Computed values

Compound	Symmetry	Theory	Result	experimental value
BaCuZn$_2$	R3m, No. 160	DFT-r2SCAN	nearest-neighbour Cu–Zn distance 2.51 angstrom; nearest-neighbour Zn–Zn distance 2.55 angstrom; nearest-neighbour Ba–Cu distance 3.22 angstrom	-
Sr$_8$Ca	I4/mmm, No. 139	DFT-r2SCAN	average Bader volume per Sr atom 52.5 Å³; average Bader volume per Ca atom 78.9 Å³	-
PuBi2	Cmcm	r2SCAN+rVV10	nearest-neighbour Bi–Bi distance 3.22 angstrom; nearest-neighbour Pu–Bi distance 3.26 angstrom	-
C$_{24}$H$_{26}$N$_2$O$_{14}$Zn$_2$	P$\bar{1}$, No. 2	r2SCAN+rVV10	in-plane electron effective mass 26 m_e; DOS effective mass m$_d$* of the conduction band 13 m_e; effective conduction band density of states (300 K) 1.2e+21 per cm³; energy separation between the two lowest conduction bands 1.23 eV; effective hole mass 25 m_e; in-plane hole effective mass m*$_h$,∥ 30 m_e	-
C$_9$H$_9$NO$_2$S	P$\bar{1}$, No. 2	r2SCAN+rVV10	K$_0$ 14 GPa	-
C13H17NO2S	P-1	r2SCAN+rVV10	hole effective mass along a direction 23° from [111] 9.5 m_e; hole effective mass along a direction 11° from [1$\bar{1}$1] 42 m_e	-
AgPd3O6	Cmmm	DFT-r2SCAN	V/N 11 Å³ per atom	-
ScMn$_2$Ge$_2$	I4/mmm, No. 139	DFT-r2SCAN	density of states at the Fermi energy 0.68 per eV per atom	-
La2AuGe3	C2/m	DFT-r2SCAN	V/N 24 Å³ per atom	-
tetragonal potassium manganese trifluoride	I4/mcm, No. 140	r2SCAN+U	modulus of rigidity 26.3 GPa; tensile modulus 69.5 GPa; Poisson's ratio ν 0.32; density 3.42 g/cm3; bulk modulus B 64.0 GPa; elastic anisotropy (universal index) 0.45	KMnF3 (Pm-3m): shear modulus = 32.5 GPa (VRH average of elastic constants of Aleksandrov et al.); KMnF3 (cubic perovskite, Pm-3m): bulk modulus = 64.89 GPa (298 K, adiabatic, from single-crystal elastic constants, ultrasonic pulse); KMnF3 (perovskite, Pm-3m): Poisson's ratio = 0.294 (single crystal, 298 K, Hill average of single-crystal constants, ultrasonic pulse), density = 3.38 g/cm³ (X-ray density)
Cs2Rb3NaCl6	C2/m	r2SCAN+rVV10	E$_f$ -2.2 eV atom⁻¹	-
EuYbSn	P6$_3$/mmc, No. 194	DFT-r2SCAN	unscreened Drude plasma energy 1.46 eV; lowest principal unscreened plasma frequency 1.40 eV; lowest plasmon energy 10.99 eV; percentage of solar radiation absorbed by an opaque slab 53 %; visible transmittance T$_{vis}$ at a film thickness of 10 nm 26 %; spectral extent of optical hyperbolicity 0.00 eV	-